DFT results

NaPH2 (space group No. 70) was studied in r2SCAN, where its V/N equals 20.4 Å³ per atom.

Within r2SCAN+U, Fe2O3 (space group No. 8) is found to have a V/N of 11.1 Å³ per atom. In the lab, Fe2O3 (R-3c) shows a volume of 10.06 Å³/atom (diffraction).